{"compound": "MgNi2Sb", "space_group": "Immm, orthorhombic", "method": "PBEsol+DMFT", "highest long-lived on-site d-electron moment in the paramagnetic (PM) phase [μB]": 0.036, "maximum instantaneous local moment of a d shell [μB]": 0.864, "m*/m_band": 1.204}
{"compound": "ZrPd2Au", "space_group": "I4/mmm, tetragonal", "system": "at 10 GPa", "method": "DFT-PBEsol", "calculated band gap Eg [eV]": 0.0}
{"compound": "CaLaAuZn", "space_group": "F-43m, cubic", "method": "DFT-HSE06", "calculated band gap Eg [eV]": 0.0}
{"compound": "Sr2FeAuO6", "space_group": "R-3, rhombohedral", "method": "rev-vdW-DF2", "remark": "not the ground state", "N(E) within ~0.2 eV of EF [states/eV per atom]": 0.258, "spin polarization near EF [%]": -23.03, "largest atomic spin magnetic moment [μB]": 2.656}
{"compound": "Hf4TaW3Si4", "space_group": "I-42m, tetragonal", "system": "-0.75% biaxial strain in the (001) plane", "method": "MACE-MPA-0 (machine-learned potential)", "ΔE vs. the undeformed cell [meV/atom]": 2.502, "mean in-plane normal stress in the tension-positive convention [GPa]": -3.132}
{"compound": "Cu3Al5", "space_group": "Fmm2, orthorhombic", "method": "DFT-PBEsol", "volume [Å³/atom]": 14}
{"compound": "La3In2Al", "space_group": "P-3m1, trigonal", "method": "MACE-MPA-0 (machine-learned potential)", "B0 [GPa]": 48}
{"compound": "GeSi4", "space_group": "C2/m, monoclinic", "method": "GLLB-SC", "calculated band gap Eg [eV]": 1.0, "measured": "Si0.8Ge0.2 (alloy, amorphous): optical gap 1.62 eV (film, hydrogenated (a-Si1-xGex:H), glow discharge)"}
{"compound": "Mg4LaAg", "space_group": "P4/mmm, tetragonal", "method": "DFT-HSE06", "softest optical mode frequency at q = 0 (negative if unstable) [cm-1]": 65.15}
{"compound": "Ca4P2ClBr", "space_group": "P2/m, monoclinic", "system": "on the lattice of Sr4P2ClBr", "method": "DSH", "calculated minimum vertical band gap [eV]": 3.060}
{"compound": "LaYW2N6", "space_group": "Amm2, orthorhombic", "method": "DFT (LDA)", "heat of formation [eV per atom]": -1.3}
{"compound": "K2CaSn2S4", "space_group": "C2/m, monoclinic", "method": "DFT-PBEsol", "remark": "doubtful", "static relative permittivity": 13}
{"compound": "TiNbC", "space_group": "I41md, tetragonal", "method": "DFT-r2SCAN", "heat of formation [eV per atom]": -0.7}
{"compound": "Ge3C", "space_group": "R3m, rhombohedral", "method": "PET-OMAD-S (machine-learned potential)", "Voigt–Reuss–Hill shear modulus [GPa]": 50.95, "polycrystalline Young's modulus (Hill) [GPa]": 129.7, "c11 [GPa]": 152.2, "c12 [GPa]": 53.98, "c13 [GPa]": 60.55, "c33 [GPa]": 212.5}
{"compound": "Zr2TiNbN4", "space_group": "I4/mmm, tetragonal", "method": "DFT-PBEsol", "remark": "without LO-TO splitting", "highest Γ-point phonon frequency [cm-1]": 614}
{"compound": "TiGeTe", "space_group": "P4/nmm, tetragonal", "method": "DFT-PBEsol", "calculated density [g cm⁻³]": 7.316, "average distance from each atom to its closest neighbor [Å]": 2.738, "lattice parameter along the a axis [Å]": 3.731, "unit-cell edge length c [Å]": 8.090, "mean bond length between the Ti site and its 9 nearest neighbours [Å]": 2.816}
{"compound": "Au3Li", "space_group": "P4/mmm, tetragonal", "method": "DFT-PBEsol", "volume [Å³/atom]": 16, "measured": "Au3Li (Pm-3m): volume 15.68 Å³/atom (diffraction)"}
{"compound": "InGaPBi", "space_group": "P3m1, trigonal", "method": "WC", "heat of formation [eV per atom]": 0.0}
{"compound": "AlSeF", "space_group": "C2/m, monoclinic", "method": "DFT (LDA)", "remark": "doubtful: it includes the strain energy of another functional's geometry", "heat of formation [eV per atom]": -2.0}
{"compound": "Ba2RhPd", "space_group": "R3m, rhombohedral", "system": "+2.25% uniaxial strain along [1-100]", "method": "DFT-PBEsol", "volume [Å³/atom]": 36}
{"compound": "MgAl2TiO6", "space_group": "R3, rhombohedral", "system": "-3.6% uniaxial strain along [0001]", "method": "evGW0@PBEsol", "calculated minimum vertical band gap [eV]": 6.408}
{"compound": "YSI", "space_group": "R-3m, rhombohedral", "method": "r²SCAN+D3(BJ)", "heat of formation [eV per atom]": -2.2}
{"compound": "MnCo2Pt", "space_group": "P4/mmm", "method": "HISS", "c44 [GPa]": -34.41, "largest atomic spin magnetic moment [μB]": 4.249}
{"compound": "SbSeCl", "space_group": "C2/m", "method": "rVV10", "volume [Å³/atom]": 29}
{"compound": "LaPdMgGa2", "space_group": "F222, orthorhombic", "method": "DFT-HSE06", "calculated band gap Eg [eV]": 0.0}
{"compound": "Sc3S2", "space_group": "R-3m", "method": "AM05", "N(E) within ~0.2 eV of EF [states/eV per atom]": 0.966}
{"compound": "Ca2Zn3Se3TeS", "space_group": "Cm, monoclinic", "method": "DFT-r2SCAN", "heat of formation [eV per atom]": -1.3}
{"compound": "CrAu8", "space_group": "I4/mmm", "method": "DFT-PBEsol", "N(E) within ~0.2 eV of EF [states/eV per atom]": 0.367, "spin polarization near EF [%]": -3.57, "Voigt–Reuss–Hill shear modulus [GPa]": 26.45, "polycrystalline Young's modulus (Hill) [GPa]": 75.38, "c11 [GPa]": 207.2, "c12 [GPa]": 139.4}
{"compound": "NbPt2", "space_group": "Immm, orthorhombic", "method": "DFT-PBEsol", "N(E) within ~0.4 eV of EF [states/eV per atom]": 0.562}
{"compound": "CsNa2Au3Bi2", "space_group": "R-3m, rhombohedral", "method": "DFT-r2SCAN", "volume [Å³/atom]": 31}
{"compound": "RbLaSe2", "space_group": "P-3m1, trigonal", "method": "DFT (LDA)", "harmonic mean of the directional hole effective masses [m_0]": 0.623}
{"compound": "BeZn2CdSe4", "space_group": "P-42m, tetragonal", "method": "DFT-PBEsol", "softest optical mode frequency at q = 0 (negative if unstable) [cm-1]": 55.31, "orientationally averaged electronic relative permittivity εr,∞": 7.153, "long-wavelength refractive index n∞ averaged over polarisation directions": 2.675}